Computed values

cubic Mg$_{4}$SrLa (F$\bar{4}$3m); MACE-MPA-0 (machine-learned potential); V/N 29.8 Å³ per atom
monoclinic Rh$_{2}$Ta (P2$_{1}$/m); r2SCAN; V/N 15.0 Å³ per atom
InGaAs2O8 (P-1); SG4; V/N 10.3 Å³ per atom
tetragonal CuTlSe (P4/nmm); rVV10; V/N 23.6 Å³ per atom
hexagonal ZnLaGe (P$\bar{6}$m2); r2SCAN+SOC; V/N 23.2 Å³ per atom
A15 Ti$_{3}$Sb; HSE06; V/N 17.4 Å³ per atom [experimental value: volume = 17.76 Å³/atom (diffraction)]
rhombohedral Si$_{5}$C$_{3}$ (R3m), -2% uniaxial strain along [0001]; PBEsol; V/N 12.2 Å³ per atom
monoclinic AlGaS$_{3}$ (Cc); r2SCAN; V/N 22.0 Å³ per atom
BaMgAu (P-6m2); SG4; V/N 29.9 Å³ per atom
rhombohedral Ca$_{2}$BaSeO$_{6}$ (R$\bar{3}$); PBEsol; V/N 14.1 Å³ per atom
trigonal RuZr$_{2}$ (P$\bar{3}$m1); HSE12; V/N 18.6 Å³ per atom
trigonal AgYSeS (P3m1), 2 + 2 superlattice; PBEsol; V/N 23.7 Å³ per atom
orthorhombic Ga$_{3}$BNAs$_{3}$ (Pmm2); HISS; V/N 16.9 Å³ per atom
Ti2GaN (R-3m); LDA; V/N 12.4 Å³ per atom
W2Re2TeSSe6 (Pm); rVV10; V/N 21.6 Å³ per atom
orthorhombic Pb$_{2}$SrTe$_{3}$ (Immm); r2SCAN+rVV10+SOC; V/N 35.2 Å³ per atom
tetragonal Al$_{2}$Ga$_{2}$InSb$_{5}$ (I$\bar{4}$m2); PET-OMat-S (machine-learned potential); V/N 31.3 Å³ per atom
Ti3MgC (Pm-3m); PBEsol; V/N 15.0 Å³ per atom
C3Si7 (Imm2); LDA; V/N 13.8 Å³ per atom
hexagonal IrLu (P6$_{3}$/mmc), +1.2% uniaxial strain along [0001]; r2SCAN; V/N 21.5 Å³ per atom [experimental value: unstrained IrLu (Pm-3m): volume = 18.50 Å³/atom (diffraction)]
trigonal Tl$_{6}$AsPO$_{8}$ (P3); MACE-MPA-0 (machine-learned potential); V/N 23.4 Å³ per atom
monoclinic NbTiSi$_{2}$ (C2/m); PBEsol; V/N 14.9 Å³ per atom
monoclinic Ag$_{2}$Pd$_{3}$Ni$_{5}$ (C2); EAM (force field); V/N 13.7 Å³ per atom
monoclinic ScLuO$_{3}$ (P2$_{1}$/m); PBEsol; V/N 11.8 Å³ per atom
Ti3Te (Cmcm); HSE06; V/N 18.2 Å³ per atom
orthorhombic Si$_{2}$Te (Cmcm), at 2 GPa; SCAN+rVV10; V/N 24.6 Å³ per atom
Ta2Nb2AsP3 (Cm); PET-OMat-S (machine-learned potential); V/N 16.5 Å³ per atom
rhombohedral KGeSb (R3m); SG4; V/N 31.3 Å³ per atom
Ge2Sn4Se5Te (P3m1); optB88-vdW; V/N 27.5 Å³ per atom
LaFeGe3 (I4mm); HSE06; V/N 18.5 Å³ per atom [experimental value: volume = 19.01 Å³/atom (295 K, diffraction)]
Au3Cu2Ag (C2/m); EAM (force field); V/N 15.3 Å³ per atom
trigonal Bi$_{4}$As$_{2}$Se$_{3}$ (P$\bar{3}$m1); PBEsol+D3(BJ); V/N 26.0 Å³ per atom